ZnCo3Ge2 (space group P6/mmm, No. 191) by r²SCAN -> volume 14 Å³ per atom
FeCo3Se8 (space group R-3, No. 148) by r²SCAN -> volume 17 Å³ per atom
VK3Se4 (space group I-43m, No. 217) by GGA-PBE -> volume 32 Å³ per atom
TlAuTe2 (space group P4/mbm) by r²SCAN+rVV10 -> volume 32 Å³ per atom
ordered ZrTe0.5Se0.5 (space group R3m, No. 160) by r²SCAN -> volume 22 Å³ per atom
Mn5Sr3As4Se2 (space group Cm, No. 8) by r²SCAN+rVV10 -> volume 25 Å³ per atom
NiO(OH) (space group C2/c) by r²SCAN -> volume 8 Å³ per atom
cobalt(IV) oxide (space group P-4m2, No. 115) by r²SCAN+U+rVV10 -> volume 12 Å³ per atom [experiment: CoO2 (Cm): volume 10.12 Å³/atom (diffraction)]
PaCoGe (space group C2/m) by r²SCAN -> volume 18 Å³ per atom
GaRhMg2 (space group F-43m, No. 216) by r²SCAN -> volume 16 Å³ per atom
lithium zinc nitride (space group P63/mmc, No. 194) by r²SCAN -> volume 11 Å³ per atom [experiment: LiZnN (F-43m): volume 9.67 Å³/atom (diffraction)]
Al4CoBaSi2 (space group P4/mmm, No. 123) by r²SCAN -> volume 18 Å³ per atom
PbBiO5As (space group C2/m, No. 12) by r²SCAN -> volume 15 Å³ per atom
RbMnAs (space group P4/nmm) by GGA-PBE -> volume 34 Å³ per atom
MoAl (space group Pm-3m) by GGA-PBE -> volume 15 Å³ per atom
PdPb2Cl6 (space group P-1, No. 2) by r²SCAN+rVV10 -> volume 25 Å³ per atom
Al2Ge2O5(OH)4 (space group P1) by r²SCAN+rVV10 -> volume 10 Å³ per atom
CeNaCs2I6 (space group Fm-3m, No. 225) by r²SCAN+U -> volume 48 Å³ per atom
GaScTe3 (space group P3m1, No. 156) by r²SCAN+D4 -> volume 31 Å³ per atom
CoMo4O8H2 (space group C2, No. 5) by r²SCAN+U -> volume 11 Å³ per atom
Nb4Ni3Os9 (space group P4/mmm) by r²SCAN -> volume 14 Å³ per atom
Rh2LaGe2 (space group I4/mmm, No. 139) by r²SCAN -> volume 19 Å³ per atom
LiHoC2N4 (space group C2/m, No. 12) by r²SCAN -> volume 14 Å³ per atom
NaMo2O13P3 (space group P-1, No. 2) by r²SCAN+U -> volume 13 Å³ per atom [experiment: volume 12.98 Å³/atom (diffraction)]
TiTaMoO6 (space group P-31m) by r²SCAN+U -> volume 11 Å³ per atom
manganese monoselenide (space group P42cm, No. 101) by GGA-PBE -> volume 21 Å³ per atom [experiment: MnSe (P63mc): volume 24.70 Å³/atom (diffraction)]
AuSiAsTe (space group I212121, No. 24) by r²SCAN+rVV10 -> volume 25 Å³ per atom
ordered In0.5Al1.5O3 (space group Cm, No. 8) by r²SCAN -> volume 11 Å³ per atom
TcTiI2Cl6 (space group Cmmm, No. 65) by r²SCAN+rVV10 -> volume 28 Å³ per atom
Be2ZnN2 (space group P63mc, No. 186) by HSE -> volume 8 Å³ per atom
Ga6Zn3Cu4 (space group R3, No. 146), treated as non-magnetic by r²SCAN -> volume 15 Å³ per atom
Mo2Er3B10 (space group P6/mmm, No. 191) by GGA-PBE -> volume 10 Å³ per atom